Compound & Space group & System & Functional & Remark & Result & experiment \\
\hline
Sn$_{4}$S$_{7}$Se & Pm & neutral vacancy on the sulfur sublattice (V$_{\mathrm{S}}$) (site 4 of 7), 24-atom cell & HSE06@PBE & - & theoretical largest E$_{g}$ near the Fermi energy 1.037 eV; theoretical HOMO-LUMO gap 1.037 eV & - \\
BN & Fmm2 & neutral hydrogen in an interstitial position (H$_{\mathrm{i}}$), 24-atom cell & HSE06 hybrid DFT & doubtful: the moment doesn't fit the electron count, so bands are partly filled on this k-mesh & theoretical largest E$_{g}$ near the Fermi energy 3.959 eV; theoretical HOMO-LUMO gap 0.000 eV; total spin magnetic moment of the cell 0.750 μB; largest atomic spin magnetic moment 0.068 μB & undoped BN (phase not stated): band gap = 6.4 eV (300 K, indirect) \\
ZrSiO$_{4}$ & F-43m & neutral vacancy on the oxygen sublattice (V$_{\mathrm{O}}$), 24-atom cell & DFT (PBE) & - & theoretical largest E$_{g}$ near the Fermi energy 3.224 eV; theoretical HOMO-LUMO gap 3.224 eV & undoped ZrSiO4 (I41/amd): band gap = 7.1 eV (estimate from synchrotron-excited luminescence spectra) \\
Ge$_{3}$Si$_{3}$N$_{8}$ & Pm & oxygen replacing nitrogen (O$_{\mathrm{N}}$) (site 7 of 8), 1 in 16 & r2SCAN meta-GGA & - & theoretical largest E$_{g}$ near the Fermi energy 3.407 eV; theoretical HOMO-LUMO gap 0.000 eV & - \\
MgZn2O3 & P3m1 & Cu substituting for Zn (site 3 of 4), 25% Cu & r2SCANh & - & theoretical largest E$_{g}$ near the Fermi energy 0.830 eV; theoretical HOMO-LUMO gap 0.000 eV & MgZn2O3 (alloy, P63mc): band gap = 3.99 eV (film, optical transmission) \\
SnSiO$_{4}$ & Cmmm & - & mBJ & - & theoretical largest E$_{g}$ near the Fermi energy 3.883 eV; theoretical HOMO-LUMO gap 3.883 eV & - \\
GaAl$_{4}$As$_{5}$ & Cm & - & DFT (PBEsol) & - & theoretical largest E$_{g}$ near the Fermi energy 1.333 eV; theoretical HOMO-LUMO gap 1.333 eV & - \\
GaAl2N3 & Cmc21 & - & mBJ & - & theoretical largest E$_{g}$ near the Fermi energy 4.323 eV; theoretical HOMO-LUMO gap 4.323 eV & GaAl2N3 (alloy, P63mc): band gap = 4.87 eV (film, optical transmittance and reflectance) \\
In$_{2}$GeSiO$_{7}$ & Cm & neutral silicon-on-indium antisite (Si$_{\mathrm{In}}$), 33-atom cell & BLYP+D3(BJ) & - & theoretical largest E$_{g}$ near the Fermi energy 2.070 eV; theoretical HOMO-LUMO gap 0.000 eV & - \\
InGa2AlO6 & Cm & Cd substituting for Ga (site 1 of 2), 1 in 6 & r2SCAN meta-GGA & - & theoretical largest E$_{g}$ near the Fermi energy 2.523 eV; theoretical HOMO-LUMO gap 0.000 eV & - \\
Cd$_{2}$ZnTe$_{3}$ & Cm & gallium replacing cadmium (Ga$_{\mathrm{Cd}}$), 1 in 10 & DFT (PBE) & - & theoretical largest E$_{g}$ near the Fermi energy 0.635 eV; theoretical HOMO-LUMO gap 0.000 eV & - \\
Ge3SiO8 & C2 & - & HSE06@PBE & - & theoretical largest E$_{g}$ near the Fermi energy 5.494 eV; theoretical HOMO-LUMO gap 5.494 eV & - \\
ScAlN$_{2}$ & R3m & neutral aluminum interstitial (Al$_{\mathrm{i}}$), 28-atom cell & DFT (PBEsol) & doubtful: the moment doesn't fit the electron count, so bands are partly filled on this k-mesh & theoretical largest E$_{g}$ near the Fermi energy 2.312 eV; theoretical HOMO-LUMO gap 0.000 eV & - \\
Zr$_{2}$Sn$_{2}$S$_{7}$Se & Cm & - & HSE06@PBE & - & theoretical largest E$_{g}$ near the Fermi energy 0.941 eV; theoretical HOMO-LUMO gap 0.941 eV & - \\
SiC$_{7}$ & P-42m & neutral vacancy on the carbon sublattice (V$_{\mathrm{C}}$) (site 2 of 3), under -1% of biaxial strain in the (001) plane, 32-atom cell & RPBE & - & theoretical largest E$_{g}$ near the Fermi energy 1.062 eV; theoretical HOMO-LUMO gap 0.739 eV & - \\
InAlN$_{2}$ & P3m1 & phosphorus replacing nitrogen (P$_{\mathrm{N}}$) (next to 3 Al and 1 In), 1 in 18 & HSE06@PBE & - & theoretical largest E$_{g}$ near the Fermi energy 2.023 eV; theoretical HOMO-LUMO gap 2.023 eV & Al0.5In0.5N (alloy, wurtzite, P63mc): optical gap = 2.56 eV (film, sputtered on sapphire, degenerate n-type 10^20-10^21 cm-3, Burstein-Moss shifted) \\
Mg$_{2}$SnSiN$_{4}$ & Ama2 & - & HSE06@PBE & - & theoretical largest E$_{g}$ near the Fermi energy 2.164 eV; theoretical HOMO-LUMO gap 2.164 eV & - \\
InGa$_{3}$AlBP$_{6}$ & P1 & germanium replacing phosphorus (Ge$_{\mathrm{P}}$) (site 5 of 6), 1 in 24 & DFT (PBEsol) & - & theoretical largest E$_{g}$ near the Fermi energy 0.853 eV; theoretical HOMO-LUMO gap 0.000 eV & - \\
Cd$_{4}$Se$_{3}$S & P-43m & neutral vacancy on the selenium sublattice (V$_{\mathrm{Se}}$), 32-atom cell & HSE06@PBE & - & theoretical largest E$_{g}$ near the Fermi energy 1.482 eV; theoretical HOMO-LUMO gap 1.482 eV & - \\
LiCrS$_{2}$ & C2/m & neutral vacancy on the chromium sublattice (V$_{\mathrm{Cr}}$), 32-atom cell & r2SCAN meta-GGA & doubtful: the moment doesn't fit the electron count, so bands are partly filled on this k-mesh & theoretical largest E$_{g}$ near the Fermi energy 0.896 eV; theoretical HOMO-LUMO gap 0.000 eV & - \\
MnCr2O4 & F-43m & neutral O vacancy (site 1 of 2), 28-atom cell & r2SCAN meta-GGA & - & theoretical largest E$_{g}$ near the Fermi energy 1.770 eV; theoretical HOMO-LUMO gap 1.770 eV & undoped MnCr2O4 (Fd-3m): band gap = 2.5 eV (single crystal, 10 K, optical conductivity onset from reflectivity) \\
GaAlAs2 & P1 & neutral Ga vacancy (site 2 of 2), 36-atom cell & DFT (PBE) & - & theoretical largest E$_{g}$ near the Fermi energy 0.867 eV; theoretical HOMO-LUMO gap 0.000 eV & - \\
HfZrGe2O8 & I-4 & neutral Ge vacancy (site 2 of 2), 24-atom cell & HSE06@PBE & - & theoretical largest E$_{g}$ near the Fermi energy 3.408 eV; theoretical HOMO-LUMO gap 1.940 eV; total spin magnetic moment of the cell 4 μB; largest atomic spin magnetic moment 0.427 μB & - \\
MgZn$_{3}$O$_{4}$ & P3m1 & - & PBE+D3 & - & theoretical largest E$_{g}$ near the Fermi energy 1.360 eV; theoretical HOMO-LUMO gap 1.360 eV & MgZn3O4 (alloy, P63mc): band gap = 3.83 eV (film, optical absorption) \\